Within PBE, MnSe [F4̄3m] (ferromagnetic (111) sheets with alternating magnetization) is found to have a largest local spin magnetic moment μ_spin of 3.753 μB. As measured, CdS (F-43m) has a highest zone-centre phonon of 246 cm⁻¹ (film, 4.1 nm, 100 K, in situ resonant Raman). wurtzite CdS [P63mc] was studied in PBE+D3(BJ) (remark: without LO-TO splitting), where its highest-frequency Γ mode without LO–TO splitting equals 292 cm⁻¹. SrTaNb₂O₆ [Amm2] (biaxially strained by -2% in the (100) plane) was studied in r²SCAN, where its D(E) averaged from about 0.2 eV below to about 0.2 eV above E_F equals 0.318 states/eV per atom and its avg. in-plane stress (+ = tension) equals -9.384 GPa. ordered PbS₀.₅Se₀.₅ [P4/mmm] (biaxially strained by +2.4% in the (001) plane) was studied in PBEsol, where its atomic volume equals 28 Å³/atom. Within PBEsol, CuAgAl₂Se₄ [I4̄] (biaxially strained by -1% in the (001) plane) is found to have an electron band mass of 0.11 m_e. GaIn₂BN₄ [P3m1] was studied in PET-OMAD-S (machine-learned potential), where its E_form equals 0.0 eV atom⁻¹. In experiments on CdSe (F-43m), the Young's modulus is 53 GPa (film, on GaSb (211)B substrate, nanoindentation). In experiments on CdSe (P63mc), the shear modulus is 15.3 GPa. Within PBE+D3(BJ), zinc blende CdSe [F4̄3m] is found to have a VRH shear modulus G of 13.64 GPa, a modulus of elasticity (Hill average) of 37.54 GPa, an elastic stiffness c11 of 60.23 GPa, an elastic stiffness c12 of 45.44 GPa and an elastic stiffness c44 of 20.54 GPa. BaSrNbTiO₆ [P4mm] was studied in PBEsol, where its lattice constant a equals 4.001 Å, its unit-cell edge length c equals 7.989 Å, its ρ equals 5.995 g/cm^3, its average distance from each atom to its closest neighbor equals 2.142 Å, its smallest first-neighbour distance of oxygen equals 1.952 Å and its distance from O to its farthest first-shell neighbor equals 2.033 Å. In experiments on MoN (P63mc), the shear modulus is 190 GPa (ultrasonic sound velocities). MoN [P63/mmc] was studied in PBEsol, where its D(E) averaged from about 0.2 eV below to about 0.2 eV above E_F equals 0.381 states/eV per atom, its VRH shear modulus G equals 232.8 GPa, its modulus of elasticity (Hill average) equals 580.6 GPa, its relative total energy (P63mc phase taken as zero) equals 10.65 meV per atom, its Poisson's ratio (Voigt–Reuss–Hill average) equals 0.247 and its isotropic aggregate V_P equals 8.630 km/s. Sc2Ni2N3Br3 [P-6m2] was studied in PW91, where its D(E) averaged from about 0.2 eV below to about 0.2 eV above E_F equals 0.381 states/eV per atom. In the lab, MgF2 (P42/mnm) shows a volume of 10.88 Å³/atom (diffraction). fluorite-type MgF₂ was studied in MACE-MPA-0 (machine-learned potential), where its atomic volume equals 10 Å³/atom. Ti₂GeO₆ [C222] was studied in revPBE, where its atomic volume equals 20 Å³/atom. Y₂ScInN₄ [I4̄m2] (biaxially strained by +4.5% in the (001) plane) was studied in HSE06, where its theoretical band gap equals 1.7 eV. Within PBE, Li₂GaAlGe₂ [R3m] (+3.6% shear, axes [112̄0] and [0001]) is found to have an average distance from each atom to its closest neighbor of 2.597 Å, a smallest first-neighbour distance of aluminum of 2.591 Å and a distance from Al to its farthest first-shell neighbor of 2.631 Å. In experiments on Fe2P (P-62m), the ordered moment is 0.92 μB (single crystal, for Fe, 77 K, polarized neutron diffraction at liquid-nitrogen temperature). Fe₂P [P6̄2m] was studied in PBE, where its D(E) averaged from about 0.2 eV below to about 0.2 eV above E_F equals 0.996 states/eV per atom, its electron spin polarization in an energy window around E_F equals -46.16 % and its largest local spin magnetic moment μ_spin equals 2.092 μB. When RbBr (Fm-3m) is measured, the highest zone-centre phonon is 88 cm⁻¹ (film, far-infrared transmission). NaCl-type RbBr (biaxially strained by -1% in the (001) plane) was studied in PBEsol (remark: without LO-TO splitting), where its highest-frequency Γ mode without LO–TO splitting equals 93 cm⁻¹. Au₆HgSn [R3̄m] was studied in PBEsol, where its E_form equals 0.0 eV atom⁻¹. Within PBEsol, LuTbFe₄ [F4̄3m] is found to have an atomic volume of 15 Å³/atom. A sheet of MoReS₄ (strained -3% along both in-plane axes) was studied in PBE, where its work function equals 4.4 eV. Experiment gives CuI (F-43m) an electron mass of 0.3 m_e (quoted handbook value). marshite (CuI) was studied in LDA, where its electron band mass equals 0.13 m_e. Within HSE06@PBE, HfCl₄ [P2/c] (uniaxial strain ε = +1% along [001]) is found to have a theoretical band gap of 5.4 eV. Within PBEsol, Pb₄C₃Ge [Amm2] (uniaxial strain ε = -2% along [001]) is found to have a theoretical band gap of 0.0 eV. As measured, LaNiAsO (P4/nmm) at ambient pressure has a band gap of 0 eV (a metal, no gap). LaNiAsO [P4/nmm] (under 4 GPa) was studied in LDA, where its theoretical band gap equals 0.0 eV. Within PBEsol, Ga₂Ru [P4/mmm] is found to have a ρ of 8.027 g/cm^3, an average distance from each atom to its closest neighbor of 2.529 Å, a lattice constant a of 4.182 Å, a unit-cell edge length c of 2.845 Å and an average distance from the Ru site to its 8 nearest neighbors of 2.529 Å. Within PBE+U, Rb2Na3FeO4 [Ibam] is found to have an atomic volume of 19 Å³/atom. Within PBE, Li₆CSe [P6̄m2] is found to have an atomic volume of 13 Å³/atom. Within PBEsol, Cu₃Cd₃P₄ [P4̄3m] (using the Cu₃Zn₃P₄ cell parameters) is found to have an average distance from each atom to its closest neighbor of 2.343 Å and an average distance from the Cd site to its 8 nearest neighbors of 2.654 Å. Measurements on Fe3Ga (Fm-3m) find an ordered moment of 1.5 μB (for Fe, 298 K, site A). D03 Fe₃Ga (ferromagnetic order) was studied in TPSS, where its D(E) averaged from about 0.4 eV below to about 0.4 eV above E_F equals 0.913 states/eV per atom, its electron spin polarization in an energy window around E_F equals -35.42 % and its largest local spin magnetic moment μ_spin equals 2.349 μB. BaPCl [Cc] (biaxially strained by -3% in the (001) plane) was studied in r²SCAN, where its lattice constant a equals 9.166 Å, its lattice constant b equals 4.694 Å, its unit-cell edge length c equals 9.420 Å, its ρ equals 3.742 g/cm^3, its average distance from each atom to its closest neighbor equals 2.552 Å and its smallest first-neighbour distance of chlorine equals 2.245 Å. Within PBEsol, GeSiCSn [Pmn2₁] (uniaxial strain ε = +1% along [001]) is found to have a strain energy of 0.628 meV per atom and a uniaxial stress (tension positive) of 1.182 GPa. ordered GaAs₀.₅Sb₀.₅ [Pmn2₁] was studied in PBEsol, where its VRH shear modulus G equals 35.17 GPa, its modulus of elasticity (Hill average) equals 87.81 GPa, its Poisson's ratio (Voigt–Reuss–Hill average) equals 0.248, its Vickers hardness (empirical model) equals 5.310 GPa, its isotropic aggregate V_P equals 4.385 km/s and its transverse wave speed c_T in a polycrystalline solid equals 2.537 km/s. Within r²SCAN, Cs₄CaPb₃Br₁₂ [Im3̄m] is found to have an E_form of -1.8 eV atom⁻¹.